Computed values

crystal, symmetry, theory, mean atomic volume [Å³ per atom], measured
ZrTiB4, Pmmm, r²SCAN, 9, -
half-Heusler ZrCoAs, -, PBE, 17, -
Ni7O8, P4/mmm, PBE+U, 10, -
RbCr3O8, C2/m, r²SCAN, 16, -
KVWCl6, R3, r2SCAN+U+rVV10, 27, -
Li2LuYO4, P-1, HSE06, 11, -
Ra2SrBi2, P-3m1, r2SCAN+rVV10, 47, -
HfOS, P3m1, r2SCAN+D4, 17, -
Co7O10, C2/m, r2SCAN+rVV10, 9, -
AgUF6, P42/m, PBEsol, 15, -
FeSbO4, Cmm2, r2SCAN+U, 11, -
BiBeCl5, C2/c, r2SCAN+rVV10, 26, -
MnW2Cl8, P2/m, r2SCAN+U+rVV10, 24, -
NiMn2O4, Imma, PBE, 10, NiMn2O4 (Fd-3m): volume = 10.77 Å³/atom (diffraction)
monoclinic V2O3, -, r2SCAN+U+rVV10, 10, volume = 10.01 Å³/atom (diffraction)
YCo3Si2, P6/mmm, PBE, 14, -
Ba2AsP5, P1, r2SCAN+rVV10, 25, -
Y2BeThO6, Cmc21, r²SCAN, 13, -
Ni4Al4GeSi, P3m1, r²SCAN, 13, -
SrFeIO6, P312, r²SCAN, 14, -
NaCu2InI6, C2/m, r2SCAN+rVV10, 33, -
Mn2Ni4CuSb, I4/mmm, r²SCAN, 13, -
Tm5NiAl2, I4/mcm, r²SCAN, 24, -
KSnI3, R-3, r²SCAN, 47, -